Within r²SCAN+rVV10, Rb<sub>2</sub>Te<sub>2</sub> (space group Pbam, no. 55) is found to have a V/N of 38.6 Å^3/atom.

InSb2Se3 (space group P-3m1) was studied in vdW-DF-cx, where its V/N equals 26.6 Å^3/atom.

rhombohedral BFO (space group R3c, no. 161) was studied in hybrid DFT (HSE06), where its V/N equals 12.6 Å^3/atom. As measured, it has a volume of 12.47 Å³/atom (295 K, diffraction).

Within r²SCAN+rVV10, Rb<sub>2</sub>CdGeTe<sub>4</sub> (space group I-42m, no. 121) is found to have a V/N of 34.8 Å^3/atom.

Within DFT (r2SCAN), La2PtSi3 (space group P6/mmm) is found to have a V/N of 22.0 Å^3/atom.

Within DFT (r2SCAN), Zr<sub>2</sub>S<sub>3</sub> (space group C2/m, no. 12) is found to have a V/N of 20.5 Å^3/atom.

Sb<sub>2</sub>TeSe<sub>2</sub> (space group R-3m, no. 166) was studied in r²SCAN+rVV10, where its V/N equals 28.9 Å^3/atom. Experimentally, Sb2TeSe2 (R3m) has a volume of 28.79 Å³/atom (diffraction).

Within vdW-DF-cx, In<sub>7</sub>Te (space group Cmmm, no. 65) is found to have a V/N of 28.1 Å^3/atom.

Within DFT (r2SCAN), RbIn<sub>4</sub> (space group I4/mmm, no. 139) is found to have a V/N of 31.1 Å^3/atom.

Within DFT (r2SCAN), Ba<sub>2</sub>TeCl<sub>2</sub> (space group Pnma, no. 62) is found to have a V/N of 36.7 Å^3/atom.

Within DFT (r2SCAN), Th<sub>2</sub>BeB<sub>10</sub> (space group Pbam, no. 55) is found to have a V/N of 10.0 Å^3/atom.

Within DFT (r2SCAN), LaAg<sub>3</sub>Ni<sub>4</sub>O<sub>12</sub> (space group Im-3, no. 204) is found to have a V/N of 10.2 Å^3/atom.

CuAu-I ordered InGaAs2 (space group P-4m2) was studied in r²SCAN+rVV10, where its V/N equals 25.2 Å^3/atom.

Within DFT (r2SCAN), Ca<sub>3</sub>Pd<sub>4</sub>Si<sub>4</sub> (space group Immm, no. 71) is found to have a V/N of 19.3 Å^3/atom.

NdCBr (space group C2/m, no. 12) was studied in vdW-DF-cx, where its V/N equals 23.6 Å^3/atom.

Within DFT (r2SCAN), B2 MnZn (space group Pm-3m, no. 221) is found to have a V/N of 14.1 Å^3/atom. Measurements on it find a volume of 14.47 Å³/atom (diffraction).

Within r²SCANh, ZnAsP (space group I2<sub>1</sub>2<sub>1</sub>2<sub>1</sub>, no. 24) is found to have a V/N of 19.9 Å^3/atom.

Ta<sub>9</sub>O<sub>21</sub>(PO<sub>4</sub>) (space group I-4, no. 82) was studied in DFT (r2SCAN), where its V/N equals 13.3 Å^3/atom.

Within r²SCAN+U, MnPdO<sub>4</sub> (space group P2/m, no. 10) is found to have a V/N of 9.8 Å^3/atom.

Y<sub>2</sub>PtSn (space group P2<sub>1</sub>/m, no. 11) was studied in r²SCAN+rVV10, where its V/N equals 24.8 Å^3/atom.

Within DFT (r2SCAN), Sc<sub>3</sub>P (space group Cmcm, no. 63) (no spin) is found to have a V/N of 20.6 Å^3/atom.

Cs<sub>2</sub>TaCl<sub>6</sub> (space group Fm-3m, no. 225) was studied in DFT (r2SCAN), where its V/N equals 31.5 Å^3/atom. Measurements on Cs2TaCl6 (Fm-3m) find a volume of 30.10 Å³/atom (200 K, diffraction).

La3BiO6 (space group P21/m) was studied in DFT (r2SCAN), where its V/N equals 16.2 Å^3/atom.

Within r²SCAN+rVV10, Cu<sub>2</sub>ZnSiTe<sub>2</sub>Se<sub>2</sub> (space group C2, no. 5) is found to have a V/N of 23.4 Å^3/atom.